Simulation summary

rev-vdW-DF2 gives CsNaK₄I₆ (C2/m) a calculated band gap E_g of 3.64 eV.
revTPSS gives MoAgNi₂ (Pmm2) a volume of 13.1 A^3/atom.
DFT (r2SCAN) gives ordered ZrNbSi₀.₂₅Ge₀.₇₅ (I4mm) a volume of 18.6 A^3/atom.
vdW-DF-cx gives Cu₈Co (I4/mmm) (on the lattice of Cu8Al) a N(E) within ~0.2 eV of E_F of 0.736 states/eV per atom, a spin polarization near E_F of -59.76 % and a maximum atom-resolved spin moment of 1.239 Bohr magnetons.
PET-MAD-S 1.6 (machine-learned potential) predicts that ordered In₀.₂₅Ga₀.₅Al₀.₂₅Sb (Amm2) has a heat of formation of -0.22 eV/atom.
vdW-DF3-opt2 predicts that SrNiRuSi2 (F222) has a volume of 17.2 A^3/atom.
r2SCAN+SOC gives Mo₃N (P6̄m2) a volume of 13.1 A^3/atom.
DFT (PBEsol) predicts that Ga₂AlP₂Sb (I4̄m2) has an aggregate shear-wave velocity V_S of 3.107 km s⁻¹ and a Debye temperature from elastic constants of 362.8 K.
PET-MAD-S 1.6 (machine-learned potential) gives MgBiS2I (C2/m) a Voigt–Reuss–Hill shear modulus of 22.60 GPa, an E_VRH of 55.79 GPa, a highest zone-center phonon frequency of the computed cell of 303.2 cm^-1, a ν_VRH of 0.234, a polycrystalline longitudinal sound velocity of 3.472 km s⁻¹ and an aggregate shear-wave velocity V_S of 2.046 km s⁻¹.
MACE-MPA-0 (machine-learned potential) gives HfZnGa₂ (P4/mmm) a bulk modulus of 129 GPa.
SevenNet-0 (machine-learned potential) predicts that ordered In₀.₈Al₀.₂Sb₀.₆As₀.₄ (Imm2) has a bulk modulus of 42 GPa.
HISS gives rutile SnO₂ (+3.6% shear strain between [001] and [110]) a lowest optical phonon frequency at Γ (imaginary shown as negative) of 139.1 cm^-1.
Experimentally, VRh (P4/mmm) has a volume of 13.58 Å³/atom (diffraction). DFT (r2SCAN) predicts that VRh (P2/m) has a volume of 13.4 A^3/atom.
DFT (r2SCAN) predicts that Ti3Si4C7 (R3m) (remark: doubtful) has a conduction-band effective mass of 0.80 m_e.
DFT (PBEsol) predicts that BaSi₆N₈O (Imm2) (at 6 GPa) has a static k value of 13.3.
HSE12s predicts that ordered ScNi₄Al₀.₅In₀.₅ (Immm) has a calculated band gap E_g of 0.00 eV.
PET-OMat-S (machine-learned potential) predicts that MgGa₂SiN₄ (I4̄2m) (at 9 GPa) has a volume of 10.7 A^3/atom.
DFT (r2SCAN) predicts that CsPbSb (P63mc) has a conduction-band effective mass of 0.37 m_e.
DFT (r2SCAN) predicts that KLiPtF6 (P312) (remark: doubtful) has a direction-averaged hole mass m_h (harmonic mean) of 7.054 m_e.
DFT (r2SCAN) predicts that CoNiSn₂ (P3̄m1) has a calculated band gap E_g of 0.00 eV.
Experiment gives LaNbO4 (C2/c) an optical gap of 4.35 eV (from a fit that allows for excitons, at an unstated temperature, by diffuse reflectance, on a powder). HISS gives LaNbO4 (I41/a) (+0.8% biaxial strain in the (001) plane) a calculated band gap E_g of 6.71 eV.
DFT (r2SCAN) gives K₂Na₂OSe (P4mm) (+1.6% biaxial strain in the (100) plane, other dimensions held) a calculated band gap E_g of 2.21 eV.
DFT (r2SCAN) gives Rb₄ZnSb₂ (R3̄m) a heat of formation of -0.56 eV/atom.
PET-MAD-S 1.6 (machine-learned potential) predicts that MgHf₂Ti (P4/mmm) has a volume of 21.0 A^3/atom.
rVV10 predicts that VMoNbS₆ (Cm) (+2% biaxial strain in the (001) plane) has a N(E) within ~0.2 eV of E_F of 0.518 states/eV per atom, a strain energy per atom of 10.29 meV/atom and an average of the two in-plane principal stresses (tension taken as positive) of 4.056 GPa.
DFT (PBEsol) gives ScGa2Zr3N6 (C2/m) a volume of 11.2 A^3/atom.
hybrid DFT (HSE06) gives Zn₂HfO₄ (C2/m) (-0.5% biaxial strain in the (010) plane) (remark: without LO-TO splitting) a highest-frequency Γ mode without LO–TO splitting of 747 cm^-1.
HSE06+D3(BJ) predicts that Sc₃InO₄Cl₂Br₂ (Fmm2) has a bulk modulus of 42 GPa.
r2SCAN+D3(BJ)-ATM gives MgY₃GaSi (I4/mmm) a heat of formation of -0.45 eV/atom.
DFT (r2SCAN) predicts that SrFeCoP₂ (I4̄m2) has a lowest optical phonon frequency at Γ (imaginary shown as negative) of 117.6 cm^-1.
PET-OMat-S (machine-learned potential) predicts that Pt₃RhCu₂Al₆ (I4mm) (remark: without LO-TO splitting) has a highest-frequency Γ mode without LO–TO splitting of 331 cm^-1.
MS-B86bl predicts that ZrGa₂In (P4/mmm) has a heat of formation of -0.41 eV/atom.